Na3WO4Cl (space group P4/nmm), on the r2SCAN structure / r2SCANh / calculated band gap 6.12 eV
K2PdSe10 (space group Pbam, #55) / PBEsol / calculated band gap 0.55 eV
Fe2B2O5 (space group P-1), on the r2SCAN+U structure / PBE0 / calculated band gap 4.28 eV [measured: band gap = 3.6 eV (absorption edge from diffuse reflectance)]
NaAsSe2 (space group Pbca) / vdW-DF3-opt2 / calculated band gap 0.95 eV [measured: NaAsSe2 (Pc): band gap = 1.75 eV (powder, optical absorption edge)]
Pb4(BO3)2(SO4) (space group P21/c) / r2SCAN+rVV10, corrected for spin-orbit coupling / calculated band gap 3.18 eV [measured: band gap = 4.03 eV (monoclinic)]
Cs2In2(Te4O10)(TeO3)2 (space group P-1, #2) / B3LYP / calculated band gap 4.73 eV
2H-tungsten(IV) selenide, at the r2SCAN+rVV10 geometry / G0W0 from PBE / calculated band gap 1.39 eV [measured: band gap = 1.2 eV (2H)]
cadmium dichloride (space group R-3m, #166), at the r2SCAN+rVV10 geometry / GLLB-SC / calculated band gap 5.99 eV [measured: band gap = 6.4 eV (single crystal, near-normal-incidence reflectance)]
BaV2O5(SeO3) (space group Pnma, #62), with r2SCAN cell and atomic positions / an optimally tuned hybrid with spin-orbit coupling / calculated band gap 4.07 eV [measured: band gap = 2.13 eV (powder, UV-vis diffuse reflectance)]
K3SbS4 (space group Cmc21) / revPBE / calculated band gap 2.22 eV
cadmium silicon diphosphide (space group I-42d, #122) / PBE0 / calculated band gap 2.67 eV [measured: band gap = 2.2 eV (chalcopyrite, 0 K)]
bunsenite (nickelous oxide) / PBEsol / calculated band gap 0.73 eV [measured: optical gap = 3.8 eV (at an unstated temperature, by optical reflectance)]
weissbergite (thallium antimony disulfide) (space group P-1, #2) / B3LYP (remark: it relaxed far from the starting structure) / calculated band gap 2.65 eV [measured: band gap = 1.56 eV (300 K, indirect, reflectivity)]
hexagonal perovskite Ba5Nb4O15 / r2SCAN+D4 / calculated band gap 3.22 eV [measured: band gap = 3.59 eV (powder, UV-vis diffuse reflectance)]
double perovskite Cs2TlAgBr6 / MS2 / calculated band gap 0.00 eV [measured: band gap = 0.95 eV (double perovskite, direct, parity-forbidden transition)]
TlBiTe2 (space group R-3m), on the r2SCAN+rVV10 structure / r2SCAN with spin-orbit coupling / calculated band gap 0.05 eV